DFT results

At the PBEsol level, orthorhombic AuCuSn2 (space group Imm2) (uniaxial strain ∥ [010]: -0.5%) shows a DOS within ~0.2 eV of EF of 0.309 states/eV per atom, an elastic strain energy of 0.251 meV/atom and a σ_uniaxial (tensile > 0) of -0.692 GPa.
According to r2SCAN, cubic Li3Ag (space group Fm-3m) (+2.4% (001) biaxial strain, out-of-plane dimension fixed) has a min. optical phonon freq. at Γ (imag. as negative) of 155.4 cm^-1.
At the RPBE level, Cd4SSe3 (space group Cm) (+3% uniaxial strain along [010], other dimensions held) shows an average electron effective mass of 0.08 m0.
Experimentally, Al0.5In0.5P (alloy, F-43m) has a smallest direct gap of 2.61 eV (film, 6e+17 carriers per cm³, p-type cladding layer in laser structure, photoreflectance). At the GW (G₀W₀@PBE) level, InAlP2 (space group P-4m2) (-0.5% biaxial strain in the (001) plane) shows a theoretical band gap of 2.22 eV.
According to LDA, monoclinic SnSi5C2Ge4 (space group Cm) has a V/N of 17.5 Å3/atom.
Experimentally, unstrained GaAs (F-43m) has a band gap of 1.35 eV (direct). According to HSE06, hexagonal GaAs (space group P6_3mc) (at the lattice parameters of GaP) has a theoretical lowest direct band-gap energy E_dir of 1.706 eV.
According to MACE-MPA-0 (machine-learned potential), rock-salt AgCl (biaxially strained by +0.8% in the (111) plane) has a min. optical phonon freq. at Γ (imag. as negative) of 82.68 cm^-1.
At the PBE level, Y2Cr2O3S3 (space group P-4m2) shows a magnetization M of 0.59 μB/atom.
At the r2SCAN level, hexagonal MoN (space group P6_3/mmc) (biaxially strained by +2% in the (0001) plane) shows a min. optical phonon freq. at Γ (imag. as negative) of 111.1 cm^-1.
As measured, AgAlTe2 (I-42d) has a volume of 29.31 Å³/atom (diffraction). At the PET-MAD-S 1.6 (machine-learned potential) level, AgAlTe2 (space group R-3m) shows a V/N of 24.9 Å3/atom.
According to HSE06, orthorhombic ordered Sn0.5Ge0.1Si0.4 (space group Imm2) has a theoretical band gap of 0.96 eV.
According to PBEsol, trigonal Ti2Nb3VN6 (space group P3m1) has an E_form of -1.42 eV atom⁻¹.
At the PET-OMat-S (machine-learned potential) level, tetragonal MoFeGa (space group I4mm) shows a B0 of 182 GPa.
Measurements on Ga0.5Al0.5N (alloy, P63mc) find an electronic permittivity of 4.4 (film, in the basal plane, infrared ellipsometry). According to r2SCAN, trigonal ordered Ga0.5Al0.5N (space group P3m1) has a min. optical phonon freq. at Γ (imag. as negative) of 191.5 cm^-1, an average ε∞ of 4.756, a n∞ (orientational average) of 2.181 and a birefringence Δn (ne − no) of 0.032.
According to r2SCAN, trigonal RuPtNiSi6 (space group P3m1) has a DOS within ~0.2 eV of EF of 0.233 states/eV per atom.
According to PBEsol, trigonal Zr4In2BO (space group P-3m1) has a theoretical density of 7.104 g/cm^3, a mean nearest-neighbour distance of 2.501 angstrom, a lattice parameter a of 3.392 angstrom, a lattice parameter c of 14.57 angstrom and a mean Zr-site bond distance (CN = 3) of 2.306 angstrom.
According to r2SCAN, L12 FeNi3 (remark: doubtful) has an average electron speed at the Fermi level of 3.882 10⁵ m/s.
According to SevenNet-l3i5 (machine-learned potential), tetragonal Sr3AlNbO7 (space group I4mm) has a C44 of 64.79 GPa.
At the GFN1-xTB (tight binding) level, tetragonal Ga2Al2PAs3 (space group P-4m2) (biaxially strained by +1% in the (001) plane) shows an elastic strain energy of 1.223 meV/atom and a mean in-plane stress σ∥ (positive = tensile) of 0.831 GPa.
At the GFN1-xTB (tight binding) level, orthorhombic SnSi2Ge3 (space group Imm2) shows a min. optical phonon freq. at Γ (imag. as negative) of 51.69 cm^-1.
At the vdW-DF-C09 level, Co7Cu (space group C2/m) (-0.5% uniaxial strain along [001]) shows a DOS within ~0.2 eV of EF of 1.115 states/eV per atom, a spin polarization near EF of -71.24 % and a largest on-site spin moment of 1.594 μ_B.
According to LDA, rhombohedral ScAlO3 (space group R32) (pressure: 4 GPa) has a theoretical band gap of 4.34 eV.
At the PW91 level, orthorhombic ordered W0.5Mo0.5N (space group Imm2) shows a theoretical band gap of 0.00 eV.
At the PBEsol0 level, orthorhombic In3Ga3PAs5 (space group Pmm2) (uniaxial strain ∥ [001]: -0.75%) shows a theoretical band gap of 1.55 eV.